Computed values

rock-salt KBr; MS2; polycrystalline shear modulus G: 8.53 GPa; isotropic Young's modulus: 21.7 GPa; ν_iso: 0.271; C11: 37.6 GPa; C12: 4.9 GPa; C13: 4.9 GPa; vs measured: shear modulus 7.8 GPa (polycrystal, 298 K), Young's modulus 27 GPa, Poisson's ratio 0.283 (NaCl structure, polycrystal, 298 K, Voigt-Reuss-Hill average of single-crystal constants, from single-crystal elastic constants), C11 34.6 GPa (rock-salt, single crystal, 293 K), C12 5.8 GPa (cubic, single crystal, 298 K)
cubic ZrBaO3 (Pm-3m); BEEF-vdW; polycrystalline shear modulus G: 92.4 GPa; isotropic Young's modulus: 229 GPa; ν_iso: 0.239; C11: 284 GPa; C12: 77.8 GPa; C13: 77.8 GPa; vs measured: shear modulus 103 GPa (cubic perovskite), Young's modulus 240.5 GPa (polycrystal, 96% dense, 298 K), Poisson's ratio 0.31
beta-FeB (Pnma); B3LYP; polycrystalline shear modulus G: 117 GPa; isotropic Young's modulus: 275 GPa; ν_iso: 0.177; C11: 250 GPa; C12: 49.7 GPa; C13: 67.9 GPa; vs measured: Young's modulus 343 GPa (298 K), Poisson's ratio 0.15
chalcopyrite GaAgSe2 (I-42d); MS2; polycrystalline shear modulus G: 15.9 GPa; isotropic Young's modulus: 43.7 GPa; ν_iso: 0.372; C11: 74.1 GPa; C12: 50.0 GPa; C13: 49.1 GPa; vs measured: C11 80.1 GPa (inelastic neutron scattering), C12 51.6 GPa (inelastic neutron scattering), C13 52.6 GPa (inelastic neutron scattering)
monoclinic MnCuO2; revPBE; polycrystalline shear modulus G: 37.1 GPa; isotropic Young's modulus: 97.4 GPa; ν_iso: 0.314; C11: 73.0 GPa; C12: 41.3 GPa; C13: 51.7 GPa
K2CaC2O6 (R-3m); revPBE+D3; polycrystalline shear modulus G: 21.5 GPa; isotropic Young's modulus: 55.7 GPa; ν_iso: 0.294; C11: 116 GPa; C12: 36.4 GPa; C13: 24.7 GPa
2H-SnS2; rVV10; polycrystalline shear modulus G: 21.0 GPa; isotropic Young's modulus: 52.9 GPa; ν_iso: 0.261; C11: 116 GPa; C12: 33.0 GPa; C13: 16.7 GPa
rock-salt BaO (Fm-3m); DFT (r2SCAN); polycrystalline shear modulus G: 37.3 GPa; isotropic Young's modulus: 96.1 GPa; ν_iso: 0.289; C11: 132 GPa; C12: 48.0 GPa; C13: 48.0 GPa; vs measured: shear modulus 35.4 GPa, Poisson's ratio 0.282 (rock salt, 280 K, adiabatic, Hill average of single-crystal constants, ultrasonic pulse), C11 126.1 GPa (experimental value quoted from Madelung's handbook), C12 48.1 GPa (single crystal, 293 K, ultrasonic)
CoS2 (Pa-3); rVV10; polycrystalline shear modulus G: 63.4 GPa; isotropic Young's modulus: 161 GPa; ν_iso: 0.268; C11: 193 GPa; C12: 76.4 GPa; C13: 76.4 GPa
mullite-type Mn2BiO5; B3LYP; polycrystalline shear modulus G: 70.7 GPa; isotropic Young's modulus: 179 GPa; ν_iso: 0.266; C11: 143 GPa; C12: 97.5 GPa; C13: 63.7 GPa
blue gold (In2Au); r2SCAN+D4; polycrystalline shear modulus G: 22.8 GPa; isotropic Young's modulus: 61.9 GPa; ν_iso: 0.357; C11: 97.9 GPa; C12: 59.7 GPa; C13: 59.7 GPa
alpha-Ti (P63/mmc); DFT (r2SCAN); polycrystalline shear modulus G: 53.6 GPa; isotropic Young's modulus: 139 GPa; ν_iso: 0.302; C11: 190 GPa; C12: 87.2 GPa; C13: 76.4 GPa; vs measured: shear modulus 44.8 GPa (polycrystal, annealed), Young's modulus 117 GPa (hcp), Poisson's ratio 0.34 (hcp), C11 162 GPa (hcp, single crystal), C12 92 GPa (α, hexagonal close-packed, single crystal, 298 K, adiabatic), C13 66 GPa (experimental value quoted from Landolt-Börnstein)
rutile MgF2; rVV10; polycrystalline shear modulus G: 50.3 GPa; isotropic Young's modulus: 129 GPa; ν_iso: 0.282; C11: 133 GPa; C12: 90.8 GPa; C13: 62.1 GPa; vs measured: shear modulus 53.9 GPa, Young's modulus 142 GPa (polycrystal, 293 K, hot pressed), Poisson's ratio 0.269, C11 138 GPa (single crystal), C12 88 GPa (single crystal), C13 62 GPa (single crystal)
AlB2-type MgB2 (P6/mmm); AM05; polycrystalline shear modulus G: 124 GPa; isotropic Young's modulus: 292 GPa; ν_iso: 0.179; C11: 432 GPa; C12: 60.7 GPa; C13: 38.9 GPa; vs measured: shear modulus 115.6 GPa (polycrystal, 295 K, resonant ultrasound spectroscopy), Young's modulus 272.5 GPa (ceramic, resonant ultrasound spectroscopy), Poisson's ratio 0.181 (ceramic, resonant ultrasound spectroscopy)
CuCs2Cl4 (Pnma); rev-vdW-DF2; polycrystalline shear modulus G: 4.95 GPa; isotropic Young's modulus: 13.4 GPa; ν_iso: 0.351; C11: 26.5 GPa; C12: 6.7 GPa; C13: 12.0 GPa
kalininite (Cr2ZnS4); MS2; polycrystalline shear modulus G: 45.2 GPa; isotropic Young's modulus: 118 GPa; ν_iso: 0.299; C11: 145 GPa; C12: 74.1 GPa; C13: 74.1 GPa
monoclinic LaPO4; BEEF-vdW; polycrystalline shear modulus G: 46.9 GPa; isotropic Young's modulus: 122 GPa; ν_iso: 0.295; C11: 220 GPa; C12: 66.0 GPa; C13: 63.6 GPa; vs measured: shear modulus 51 GPa (polycrystal), Young's modulus 133 GPa (monazite), Poisson's ratio 0.28 (monazite)
zinc-blende GaAs (F-43m); OFR2; polycrystalline shear modulus G: 45.1 GPa; isotropic Young's modulus: 112 GPa; ν_iso: 0.246; C11: 116 GPa; C12: 52.7 GPa; C13: 52.7 GPa; vs measured: shear modulus 46.6 GPa, Young's modulus 116 GPa, Poisson's ratio 0.244 (isotropic average of measured elastic constants), C11 119 GPa (zincblende, 300 K, recommended value), C12 56.6 GPa (zincblende)
cubic EuF2; PBE0; polycrystalline shear modulus G: 32.4 GPa; isotropic Young's modulus: 84.2 GPa; ν_iso: 0.300; C11: 119 GPa; C12: 45.5 GPa; C13: 45.5 GPa; vs measured: shear modulus 30.81 GPa (fluorite, 300 K, Hill average, ultrasonic pulse), Poisson's ratio 0.294 (fluorite, 300 K, Hill average, ultrasonic pulse), C11 121.6 GPa (fluorite, single crystal, 77 K, ultrasonic), C12 43.4 GPa (fluorite, single crystal, 300 K, ultrasonic)
rock-salt YbP; vdW-DF3-opt2; polycrystalline shear modulus G: 42.2 GPa; isotropic Young's modulus: 106 GPa; ν_iso: 0.251; C11: 183 GPa; C12: 14.5 GPa; C13: 14.5 GPa; vs measured: C11 270.3 GPa (NaCl structure, single crystal, Brillouin scattering), C12 150.4 GPa (NaCl structure, single crystal, Brillouin scattering)
scheelite-type BaMoO4 (I41/a); revTPSS; polycrystalline shear modulus G: 23.9 GPa; isotropic Young's modulus: 63.0 GPa; ν_iso: 0.320; C11: 91.1 GPa; C12: 51.6 GPa; C13: 41.3 GPa
rock-salt AgBr (Fm-3m); DFT-PBE; polycrystalline shear modulus G: 8.58 GPa; isotropic Young's modulus: 24.0 GPa; ν_iso: 0.397; C11: 52.8 GPa; C12: 31.7 GPa; C13: 31.7 GPa; vs measured: shear modulus 8.7 GPa (isotropic-solid value), Young's modulus 25.3 GPa, Poisson's ratio 0.398 (rock salt, 298 K, Hill average of single-crystal constants, ultrasonic pulse), C11 56 GPa (single crystal, 298 K), C12 32.7 GPa (NaCl type, single crystal, 300 K)
rock-salt MgS (Fm-3m); r2SCAN+D3; polycrystalline shear modulus G: 60.7 GPa; isotropic Young's modulus: 146 GPa; ν_iso: 0.206; C11: 162 GPa; C12: 43.2 GPa; C13: 43.2 GPa
CuH (P63mc); r2SCANh; polycrystalline shear modulus G: 38.4 GPa; isotropic Young's modulus: 104 GPa; ν_iso: 0.349; C11: 165 GPa; C12: 90.2 GPa; C13: 88.6 GPa